According to r²SCAN, Ni<sub>4</sub>Cu<sub>3</sub>YO<sub>12</sub> in Im-3 has a mass per unit volume of 6.41 g/cm3, an energy above the convex hull of competing phases of -12 meV atom⁻¹, an E<sub>coh</sub> of 4.73 eV/atom and a DOS at E<sub>F</sub> of 0.17 per eV per atom.
According to r²SCAN, Y6Zn23 in Fm-3m has a volume of 17.1 Å^3/atom.
According to r²SCAN, the (100) surface of BaZnAsF in P4/nmm has a surface energy σ of 0.64 J m⁻².
At the r²SCAN level, the (101) surface of Sr2V5O9 in P4/mmm shows a surface energy σ of 1.68 J m⁻².
According to HSE, ZnBa<sub>2</sub>O<sub>3</sub> in C2/c has a computed direct gap E<sub>g</sub>^dir of 4.48 eV and a computed E<sub>gap</sub> with SO coupling of 4.46 eV.
According to r²SCAN, Ni<sub>12</sub>K<sub>2</sub>As<sub>7</sub> in P-6 has an E<sub>form</sub> of -0.27 eV/atom.
According to r²SCAN+rVV10, the SnGa<sub>2</sub>Te (116) surface in I-42d has a surface energy σ of 0.65 J m⁻².
At the r²SCAN level, the CdZr<sub>3</sub>O (021) surface in Cmcm shows a surface energy σ of 1.58 J m⁻².
According to r²SCAN, the Rh<sub>5</sub>Ge<sub>3</sub> (110) surface in Pbam has a surface energy σ of 1.68 J m⁻².
At the r²SCAN+rVV10 level, NaCl-type rubidium bromide shows an incompressibility of 16 GPa. As measured, RbBr (Fm-3m) has a bulk modulus of 13 GPa (NaCl structure, 298 K, adiabatic).
At the a search for surface states (r²SCAN) level, zircon-type YAsO4 in I41/amd shows a computed extent of unoccupied surface states into the band gap of 0.04 eV, a computed extent of occupied surface states into the band gap of 0.41 eV and a computed portion of the bandgap spanned by surface states of 0.46 eV.
At the r²SCAN level, NiYGe in Pnma shows a magnetic moment of 0.00 Bohr magnetons per atom.
According to HSE, BiTmTe<sub>3</sub> in R3m (remark: 4f levels left out) has a computed band-gap energy of 1.47 eV.
According to the study of doping limits (r²SCAN+rVV10, against HSE06's band edges), CuMg2AlSe4 in I-4 has an n-type pinning energy below the CBM of 1.05 eV, an E<sub>pin</sub>(p-type) − E<sub>VBM</sub> of 0.60 eV and a larger of the n-type and p-type doping limits of 1.05 eV.
At the r²SCAN+rVV10 level, InBa<sub>2</sub>SbSe<sub>5</sub> in Cmc2<sub>1</sub> shows a volume of 29.9 Å^3/atom. Measurements on InBa2SbSe5 (Cmc21) find a volume of 29.56 Å³/atom (153 K, diffraction).
According to r²SCAN+rVV10, the Bi<sub>3</sub>AsTe<sub>2</sub> (100) surface in C2/c has a surface energy σ of 0.23 J m⁻².
According to r²SCAN+rVV10, a neutral vacant Ag site in ScAgSe<sub>2</sub> in R3m has a change in total cell magnetization due to one vacancy of 0.00 μ_B.
At the B3LYP level, Al<sub>15</sub>GaCu<sub>16</sub>Se<sub>24</sub>S<sub>8</sub> in P1 shows a computed E<sub>gap</sub> with SO coupling of 2.52 eV, a mass per unit volume of 4.29 g/cm3 and an energy above the convex hull of competing phases of 7 meV atom⁻¹.
At the r²SCAN level, Ni<sub>47</sub>Ge<sub>17</sub> in I4/mmm (no spin) shows a mass per unit volume of 9.33 g/cm3, an E<sub>coh</sub> of 4.68 eV/atom and a DOS at E<sub>F</sub> of 0.296 per eV per atom.
According to r²SCAN, the (10-10) surface of Sc2Cu3Si in P63/mmc (remark: on (10−10), next to Sc) has an energy barrier for H<sub>2</sub> dissociation from the molecularly adsorbed state (r²SCAN) of 0.01 eV and a DFT-r2SCAN transition-state energy for bond cleavage in H<sub>2</sub> of -0.21 eV.
According to r²SCAN, AgNi<sub>2</sub>Zr<sub>2</sub> in P4/mbm has an E<sub>form</sub> of -0.36 eV/atom.
According to r²SCAN+U, a neutral vacant Mo site in Mo<sub>2</sub>NbO<sub>6</sub> in P4<sub>2</sub>nm (Mo-rich) has an E<sub>form</sub> of 3.31 eV.
According to r²SCAN+rVV10, Sn<sub>2</sub>CaAs<sub>2</sub> in R-3m has an incompressibility of 50 GPa.
At the r²SCAN0 level, CuSr<sub>8</sub>Ba<sub>7</sub>O<sub>16</sub> in C2/m shows a computed band-gap energy of 4.67 eV.